First-principles data

We ran MACE-MPA-0 (machine-learned potential) on CdHgSTe [R3m, #160] (external pressure of 1.5 GPa) (remark: without LO-TO splitting) and found that its highest zone-center phonon frequency is 232 cm⁻¹.
We ran GFN1-xTB (tight binding) on InGa5As6 [P3m1] (-3% uniaxial strain along [0001], other dimensions held) and found that its energy relative to the unstrained cell is 8.437 meV/atom and its uniaxial stress, positive in tension is -3.655 GPa.
We ran GGA-PBEsol on the Ti-Sn compound TiSn [P6$_3$mc, #186] and found that its net magnetic moment is 0.40 μB per atom.
When hafnium zirconium titanium silicide (Hf$_2$ZrTiSi$_4$) [Pmm2, #25] is calculated with GGA-PBEsol, the volume is 16.6 Å³ per atom.
We ran r2SCAN meta-GGA on ordered In$_{0.5}$Ga$_{0.5}$N [P-4m2, #115] (remark: without LO-TO splitting) and found that its highest zone-center phonon frequency is 627 cm⁻¹.
We ran PET-OMat-S+D3(BJ) (machine-learned potential) on As$_2$Se$_3$ [C2/m, #12] and found that its lowest optical phonon at the zone centre (negative if imaginary) is 57.96 cm⁻¹.
We ran r2SCAN meta-GGA on Ga3P2Sb [P3m1] (-2% biaxial strain in the (0001) plane) and found that its lattice constant a is 3.932 Å, its lattice constant c is 9.958 Å, its density is 4.892 g/cm³, its mean distance to the nearest neighbour is 2.389 Å, its shortest distance from Ga to its first shell of neighbours is 2.341 Å and its longest distance from Ga to its first shell of neighbours is 2.639 Å.
We ran HSE06 hybrid DFT on Tl2BiSbTe4 [C2/m] and found that its calculated band gap is 0.39 eV.
We ran GGA-PBE on K$_2$TlSbBr$_6$ [Fm-3m, #225] and found that its volume is 42.8 Å³ per atom.
When tin lead silicide (SnPbSi$_{14}$) [P-42m, #111] is calculated with PET-OMat-S (machine-learned potential) (remark: without LO-TO splitting), the highest zone-center phonon frequency is 470 cm⁻¹.
We ran GGA-PBEsol on a nanosheet of titanium selenide (TiSe$_2$) (-1.5% equibiaxial in-plane strain) and found that its density of states within about 0.2 eV of the Fermi level is 0.335 states/eV per atom, its energy relative to the unstrained cell is 3.942 meV/atom and its mean in-plane stress, positive in tension is -1.321 N/m.
When sodium gadolinium titanium oxide (NaGdTiO$_4$) [Pbcm, #57] is calculated with PBE+U, the volume is 13.0 Å³ per atom.
When ReMo₂TaS₈ [No. 156] is calculated with SevenNet-l3i5 (machine-learned potential) (remark: doubtful: it includes the strain energy of another functional's geometry), the formation energy is -0.75 eV per atom.
When half-Heusler NiMnSb [F-43m, #216] is calculated with DFT-LDA, the volume is 16.0 Å³ per atom. As measured, it has a volume of 17.23 Å³/atom (diffraction).
When TaSiC$_2$ [P3m1, #156] is calculated with PET-OMAD-S (machine-learned potential), the shear modulus (Hill average) is 88.35 GPa, the Young's modulus (Hill average) is 232.4 GPa, the elastic constant C11 is 361.6 GPa, the elastic constant C12 is 119.8 GPa, the elastic constant C13 is 127.0 GPa and the elastic constant C33 is 421.8 GPa.
We ran HSE06@PBE on Pb$_2$AsTaO$_6$ [Amm2, #38] (uniaxially strained by +1% along [001]) and found that its calculated smallest direct gap is 2.432 eV.
We ran HSE03 on a nanosheet of BiTeI (+1% equibiaxial in-plane strain) (remark: doubtful) and found that its electron affinity is 4.39 eV.
We ran GGA-PBEsol on the Ru-Co compound RuCo$_5$ [Amm2, #38] ((100) in-plane biaxial strain of -1.5%) (remark: doubtful) and found that its energy relative to the unstrained cell is 8.730 meV/atom.
When tantalum niobium zirconium silicide (TaNbZr$_2$Si$_4$) [Pmmm, #47] (external pressure of 2.5 GPa) is calculated with GGA-PBE, the density of states within about 0.2 eV of the Fermi level is 0.455 states/eV per atom.
When Ti3Co2Ni2Si5 [Pmm2] (+3% biaxial strain in the (001) plane, other dimensions held) is calculated with WC, the density of states within about 0.4 eV of the Fermi level is 0.449 states/eV per atom.
When orthorhombic SiSe$_2$ is calculated with DFT-LDA, the volume is 26.3 Å³ per atom. In experiments on it, the volume is 28.28 Å³/atom (diffraction).
When PbCdSe2 [P3m1] is calculated with r2SCAN meta-GGA, the volume is 33.7 Å³ per atom.
We ran PET-MAD-S 1.6 (machine-learned potential) on D022 VAl$_3$ (+3.6% biaxial strain in (001), no Poisson relaxation) and found that its energy relative to the unstrained cell is 38.24 meV/atom and its mean in-plane stress, positive in tension is 10.94 GPa.
We ran PBE0 on Sc$_3$B$_4$N$_7$ [Cm, #8] (external pressure of 2 GPa) and found that its calculated smallest direct gap is 2.865 eV.